First-principles data

monoclinic HgC4N2H4Br2 (C2/m, monoclinic)
functional: HSE06+D3
a: 12.50 Å
length of lattice vector b: 8.006 Å
unit-cell parameter c: 3.984 Å

zircon-type LuVO4 (I41/amd), Fe substituting for V, 1 in 6
functional: PBEsol
remark: doubtful: two programs disagree under PBEsol
ΔE_sub: 5.69 eV

monoclinic Cd3Cl3P (Pm, monoclinic), N-for-P substitution, 1 in 4
functional: HSE12+SOC
calculated maximum bandgap in the neighbourhood of the Fermi energy: 2.396 eV
calculated electronic gap between occupied and empty levels: 2.396 eV
measured: undoped Cd3Cl3P (phase not stated): optical gap = 2.7 eV (UV-visible absorption)

triclinic Se3SiTl2 (P-1, triclinic), I-for-Se substitution (site 3 of 3), 5.56% I
functional: HSE06
remark: doubtful
calculated maximum bandgap in the neighbourhood of the Fermi energy: 1.269 eV
measured: undoped Se3SiTl2 (phase not stated): band gap = 2.1 eV

cubic PdSn2 (Fm-3m, cubic)
functional: LAK
calculated band-gap energy: 0.00 eV
measured: PdSn2 (I41/acd): band gap = 0 eV (a metal, no gap)

monoclinic Ag2GaZn8 (C2/m, monoclinic), (001) facet, 12.7 Å film
functional: PET-OMAD-S (machine-learned potential)
surface energy σ: 1.10 J/m²

orthorhombic BaIn2IrPd (Cmme, orthorhombic), Cd-for-In substitution (5-fold site), 1 in 12
functional: r2SCAN
ΔE_sub: 0.57 eV

rhombohedral CSi7Sn2 (R3m, rhombohedral), neutral C antisite on the Si site (site 5 of 7), 40-atom cell, from the pure elements
functional: LDA
remark: doubtful: it includes the strain energy of another functional's geometry
defect formation enthalpy ΔHf: 2.09 eV

monoclinic MnNa2Se4Zr (P2/m, monoclinic), neutral Zr self-interstitial, 32-atom cell, from the pure elements
functional: PBEsol
remark: not the ground state
defect formation enthalpy ΔHf: -1.00 eV

hexagonal CuLa3S7Sn (P6_3, hexagonal), Ag-for-Cu substitution, 1 in 4
functional: r2SCAN+SOC
remark: doubtful: it includes the strain energy of another functional's geometry
ΔE_sub: 0.44 eV

rhombohedral Al5NiTi (R3m, rhombohedral), Si-for-Al substitution (site 5 of 5), 1 in 20
functional: optB86b-vdW
density of states N(E) averaged over approximately EF ± 0.4 eV: 0.513 states/eV per atom

trigonal Mo3Se7TaTe (P3m1, trigonal), neutral Te antisite on the Mo site (site 2 of 3), 36-atom cell
functional: r2SCAN+rVV10
avg. 1NN radial relaxation around the defect (+ outward, − inward): 0.219 Å
max. displacement of host atoms: 0.278 Å